ScTe2 (P1, No. 1) by a learned potential, on a structure that the potential relaxed and DFT didn't -> volume by a learned potential, on a structure that it relaxed and DFT didn't 30.81 Å³ per atom, formation energy by a learned potential, on a structure that it relaxed and DFT didn't -1.094 eV per atom, energy above rivals by a learned potential, on a structure that it relaxed and DFT didn't 84 meV per atom
Mn3IrB (Pm-3m, No. 221) by a learned potential, on a structure that the potential relaxed and DFT didn't -> volume by a learned potential, on a structure that it relaxed and DFT didn't 11.96 Å³ per atom, formation energy by a learned potential, on a structure that it relaxed and DFT didn't 0.109 eV per atom, energy above rivals by a learned potential, on a structure that it relaxed and DFT didn't 417 meV per atom
CoPd3S (Cc, No. 9) by a learned potential, on a structure that the potential relaxed and DFT didn't -> volume by a learned potential, on a structure that it relaxed and DFT didn't 13.89 Å³ per atom, formation energy by a learned potential, on a structure that it relaxed and DFT didn't -0.142 eV per atom, energy above rivals by a learned potential, on a structure that it relaxed and DFT didn't 98 meV per atom
Zr3TaTc3C4 (I4mm, No. 107) by a learned potential, on a structure that the potential relaxed and DFT didn't -> volume by a learned potential, on a structure that it relaxed and DFT didn't 12.95 Å³ per atom, formation energy by a learned potential, on a structure that it relaxed and DFT didn't -0.626 eV per atom, energy above rivals by a learned potential, on a structure that it relaxed and DFT didn't 100 meV per atom
bismuth niobate (R3, No. 146) by a learned potential, on a structure that the potential relaxed and DFT didn't -> volume by a learned potential, on a structure that it relaxed and DFT didn't 19.67 Å³ per atom, formation energy by a learned potential, on a structure that it relaxed and DFT didn't -2.011 eV per atom, energy above rivals by a learned potential, on a structure that it relaxed and DFT didn't 229 meV per atom; vs observed: BiNbO4 (P-1): volume = 13.55 Å³/atom (diffraction)
Nb3Mn2In3 (P4/mmm, No. 123) by a learned potential, on a structure that the potential relaxed and DFT didn't -> volume by a learned potential, on a structure that it relaxed and DFT didn't 18.12 Å³ per atom, formation energy by a learned potential, on a structure that it relaxed and DFT didn't 0.018 eV per atom, energy above rivals by a learned potential, on a structure that it relaxed and DFT didn't 132 meV per atom
BiRh3S6 (P21/c, No. 14) by a learned potential, on a structure that the potential relaxed and DFT didn't -> volume by a learned potential, on a structure that it relaxed and DFT didn't 18.00 Å³ per atom, formation energy by a learned potential, on a structure that it relaxed and DFT didn't -0.489 eV per atom, energy above rivals by a learned potential, on a structure that it relaxed and DFT didn't 34 meV per atom
In2SiTe5 (P-1, No. 2) by a learned potential, on a structure that the potential relaxed and DFT didn't -> volume by a learned potential, on a structure that it relaxed and DFT didn't 34.15 Å³ per atom, formation energy by a learned potential, on a structure that it relaxed and DFT didn't -0.237 eV per atom, energy above rivals by a learned potential, on a structure that it relaxed and DFT didn't 70 meV per atom
TiCuP (Pnma, No. 62) by a learned potential, on a structure that the potential relaxed and DFT didn't -> volume by a learned potential, on a structure that it relaxed and DFT didn't 13.09 Å³ per atom, formation energy by a learned potential, on a structure that it relaxed and DFT didn't -0.737 eV per atom, energy above rivals by a learned potential, on a structure that it relaxed and DFT didn't 73 meV per atom
Co2Cu3 (P4132, No. 213) by a learned potential, on a structure that the potential relaxed and DFT didn't -> volume by a learned potential, on a structure that it relaxed and DFT didn't 11.58 Å³ per atom, formation energy by a learned potential, on a structure that it relaxed and DFT didn't 0.132 eV per atom, energy above rivals by a learned potential, on a structure that it relaxed and DFT didn't 132 meV per atom
Ni3Pd5Te (I4/mmm, No. 139) by a learned potential, on a structure that the potential relaxed and DFT didn't -> volume by a learned potential, on a structure that it relaxed and DFT didn't 14.49 Å³ per atom, formation energy by a learned potential, on a structure that it relaxed and DFT didn't -0.112 eV per atom, energy above rivals by a learned potential, on a structure that it relaxed and DFT didn't 53 meV per atom
LiHgBi (Pnma) by a learned potential, on a structure that the potential relaxed and DFT didn't -> volume by a learned potential, on a structure that it relaxed and DFT didn't 25.64 Å³ per atom, formation energy by a learned potential, on a structure that it relaxed and DFT didn't -0.256 eV per atom, energy above rivals by a learned potential, on a structure that it relaxed and DFT didn't 53 meV per atom
ZrTiMn2NiBe (Cm, No. 8) by a learned potential, on a structure that the potential relaxed and DFT didn't -> volume by a learned potential, on a structure that it relaxed and DFT didn't 13.33 Å³ per atom, formation energy by a learned potential, on a structure that it relaxed and DFT didn't -0.198 eV per atom, energy above rivals by a learned potential, on a structure that it relaxed and DFT didn't 94 meV per atom
CaFeSi4 (Cmcm, No. 63) by a learned potential, on a structure that the potential relaxed and DFT didn't -> volume by a learned potential, on a structure that it relaxed and DFT didn't 17.32 Å³ per atom, formation energy by a learned potential, on a structure that it relaxed and DFT didn't -0.105 eV per atom, energy above rivals by a learned potential, on a structure that it relaxed and DFT didn't 254 meV per atom
SbO2 (R3m) by a learned potential, on a structure that the potential relaxed and DFT didn't -> volume by a learned potential, on a structure that it relaxed and DFT didn't 16.09 Å³ per atom, formation energy by a learned potential, on a structure that it relaxed and DFT didn't -1.426 eV per atom, energy above rivals by a learned potential, on a structure that it relaxed and DFT didn't 173 meV per atom; vs observed: Sb2O4 (phase not stated): formation enthalpy = -213 kcal/mol (298 K); SbO2 (Pna21): volume = 12.81 Å³/atom (diffraction)
Li3C2I (P4/mmm, No. 123) by a learned potential, on a structure that the potential relaxed and DFT didn't -> volume by a learned potential, on a structure that it relaxed and DFT didn't 17.69 Å³ per atom, formation energy by a learned potential, on a structure that it relaxed and DFT didn't -0.463 eV per atom, energy above rivals by a learned potential, on a structure that it relaxed and DFT didn't 102 meV per atom
La2HfO4 (Pbam) by a learned potential, on a structure that the potential relaxed and DFT didn't -> volume by a learned potential, on a structure that it relaxed and DFT didn't 14.76 Å³ per atom, formation energy by a learned potential, on a structure that it relaxed and DFT didn't -3.423 eV per atom, energy above rivals by a learned potential, on a structure that it relaxed and DFT didn't 136 meV per atom
IrPdInSb (Pmc21) by a learned potential, on a structure that the potential relaxed and DFT didn't -> volume by a learned potential, on a structure that it relaxed and DFT didn't 18.67 Å³ per atom, formation energy by a learned potential, on a structure that it relaxed and DFT didn't -0.377 eV per atom, energy above rivals by a learned potential, on a structure that it relaxed and DFT didn't 108 meV per atom
Ca4Nb4O13 (F-43m, No. 216) by a learned potential, on a structure that the potential relaxed and DFT didn't -> volume by a learned potential, on a structure that it relaxed and DFT didn't 13.39 Å³ per atom, formation energy by a learned potential, on a structure that it relaxed and DFT didn't -3.022 eV per atom, energy above rivals by a learned potential, on a structure that it relaxed and DFT didn't 155 meV per atom
Hf2Fe2In (P4/mbm, No. 127) by a learned potential, on a structure that the potential relaxed and DFT didn't -> volume by a learned potential, on a structure that it relaxed and DFT didn't 17.32 Å³ per atom, formation energy by a learned potential, on a structure that it relaxed and DFT didn't -0.153 eV per atom, energy above rivals by a learned potential, on a structure that it relaxed and DFT didn't 119 meV per atom
Rb4In5 (F-43m, No. 216) by a learned potential, on a structure that the potential relaxed and DFT didn't -> volume by a learned potential, on a structure that it relaxed and DFT didn't 37.23 Å³ per atom, formation energy by a learned potential, on a structure that it relaxed and DFT didn't 0.027 eV per atom, energy above rivals by a learned potential, on a structure that it relaxed and DFT didn't 184 meV per atom
Co7Zn (Fm-3m, No. 225) by a learned potential, on a structure that the potential relaxed and DFT didn't -> volume by a learned potential, on a structure that it relaxed and DFT didn't 11.13 Å³ per atom, formation energy by a learned potential, on a structure that it relaxed and DFT didn't 0.038 eV per atom, energy above rivals by a learned potential, on a structure that it relaxed and DFT didn't 59 meV per atom
Nb4AsS (P4mm, No. 99) by a learned potential, on a structure that the potential relaxed and DFT didn't -> volume by a learned potential, on a structure that it relaxed and DFT didn't 17.25 Å³ per atom, formation energy by a learned potential, on a structure that it relaxed and DFT didn't -0.605 eV per atom, energy above rivals by a learned potential, on a structure that it relaxed and DFT didn't 130 meV per atom
indium monofluoride (P4/nmm, No. 129) by a learned potential, on a structure that the potential relaxed and DFT didn't -> volume by a learned potential, on a structure that it relaxed and DFT didn't 20.09 Å³ per atom, formation energy by a learned potential, on a structure that it relaxed and DFT didn't -1.750 eV per atom, energy above rivals by a learned potential, on a structure that it relaxed and DFT didn't 82 meV per atom